First-principles data

* NaCaO2H [#63]: r2SCAN+rVV10 crystal density 2.76 g cm⁻³, decomposition energy ΔEd (compound minus competing phases) 33 meV atom⁻¹, crystal binding energy relative to isolated atoms 4.44 eV/atom
* Ti3VO4 [Pm-3n]: DFT (r2SCAN) magnetization M 0.07 μ_B/atom
* BiIF2 [P-3m1]: hybrid DFT (HSE06) p-type Fermi surface complexity factor calculated with the HSE06 hybrid functional 1.9, minimum effective mass of holes over all directions at the HSE06 level 0.63 mₑ, maximum effective mass of holes over all directions with the HSE06 hybrid functional 11.57 mₑ, min[E_VB1(k) − E_VB2(k)] for the top two valence bands near the VBM (HSE06) 0.40 eV, assured p-type complexity factor at the HSE06 level 1.9, assured DOS mass md* for holes from HSE06 1.42 mₑ
* SrCaO4H2 [#11]: r2SCAN+rVV10 self-trapped hole level depth 3.18 eV, hole self-trapping energy 1.47 eV
* Zn7Mg3Te2O16 [#20]: DFT (r2SCAN) crystal density 5.56 g cm⁻³, decomposition energy ΔEd (compound minus competing phases) 13 meV atom⁻¹, crystal binding energy relative to isolated atoms 4.16 eV/atom
* VCsTeO5 [#14]: r2SCAN+rVV10 average surface energy γ_avg of the Wulff particle 0.30 J/m², fractional area of the dominant set of symmetry-equivalent faces on the Wulff polyhedron 37 %, Wulff shape flatness 1.19, elongation of the crystal's equilibrium form 1.6, particle sphericity from the Wulff construction 0.83, formation energy at a particle size of 5 nm -1.964 eV/atom
* BSCl [#156], (11-20)-oriented surface: r2SCAN+rVV10 ionisation energy 6.69 eV
* ThSc8N9 [#139]: DFT (PBEsol) magnetization M 0.00 μ_B/atom
* Nb2CaO4 [#57]: hybrid DFT (HSE06) theoretical min. direct gap 2.36 eV
* NaWO3 [Pnma], (100) surface: DFT (r2SCAN) WF 3.63 eV
* RuBaO4 [#62]: DFT (r2SCAN) largest atomic magnetic moment 0.79 μ_B, saturation magnetization 0.00 T, energy by which FM order is favored over the best competing order -12 meV per magnetic atom
* Y2ScTiGe2 [P42/mmc]: DFT (r2SCAN) G 52 GPa, Young modulus 128 GPa
* Bi8AuSc7B16O48 [#2]: r2SCANh formation energy -2.51 eV/atom
* Sn2Se3 (tin sesquiselenide) [#11]: r2SCAN+rVV10 elongation of the crystal's equilibrium form 1.79, Wulff shape flatness 1.21, fractional area of the dominant set of symmetry-equivalent faces on the Wulff polyhedron 33 %, average surface energy γ_avg of the Wulff particle 0.25 J/m², formation energy at a particle size of 5 nm -0.364 eV/atom, particle sphericity from the Wulff construction 0.83
* Pd14MnLiS16 [#5], (1 0 -1)-oriented surface: DFT (r2SCAN) γ_surf 0.79 J/m²
* scheelite-type calcium molybdenum oxide: hybrid DFT (HSE06) theoretical min. direct gap 5.07 eV, crystal density 4.22 g cm⁻³, decomposition energy ΔEd (compound minus competing phases) -148 meV atom⁻¹; vs measured: band gap = 4.76 eV (single crystal, optical absorption edge), density = 4.256 g/cm³ (powellite, tetragonal, X-ray)
* Pb12Ti11TcO36 [P4mm]: DFT (r2SCAN) largest atomic magnetic moment 1.49 μ_B, saturation magnetization 0.00 T, energy by which FM order is favored over the best competing order -6 meV per magnetic atom
* V2O5 (divanadium pentoxide) [#62]: r2SCAN+U+rVV10 crystal density 3.55 g cm⁻³, decomposition energy ΔEd (compound minus competing phases) 31 meV atom⁻¹; vs measured: V2O5 (orthorhombic, Pmmn): density = 3.35 g/cm³
* InPt2NiTe2 [#194]: DFT (r2SCAN) (remark: the magnetic order is undecided) largest atomic magnetic moment 0.38 μ_B, saturation magnetization 0.05 T, unsigned degree of spin polarisation at EF 9 %, energy by which FM order is favored over the best competing order 3 meV per magnetic atom
* olivine-type dicalcium germanate, (1 0 0)-oriented surface: DFT (r2SCAN) ionisation energy 4.77 eV
* Re4W2NbTa2 [#139], (1 1 2)-oriented surface: DFT (r2SCAN) γ_surf 3.31 J/m²
* Tl3PmCl6 [P21/c], interstitial H: the study of a defect in HSE06 (in r2SCAN+rVV10's lattice) (remark: 4f levels left out) acceptor transition level of the defect above the valence band maximum (HSE06) 2.71 eV, deepest defect transition level measured from the nearer of the VBM and CBM (HSE06) 2.02 eV, depth of the hydrogen interstitial donor level below the conduction band edge, from HSE06 2.02 eV, E_f(H_i⁺, EF = E_VBM) from HSE06 referenced to H2(g) -0.72 eV
* Tl2O [P-3m1]: optB86b-vdW formation energy -0.64 eV/atom; vs measured: Tl2O (R-3m): formation enthalpy = -179 kJ/mol
* SrRuH8 [I41/acd]: hybrid DFT (HSE06) theoretical min. direct gap 4.51 eV, theoretical band gap with SOC 4.42 eV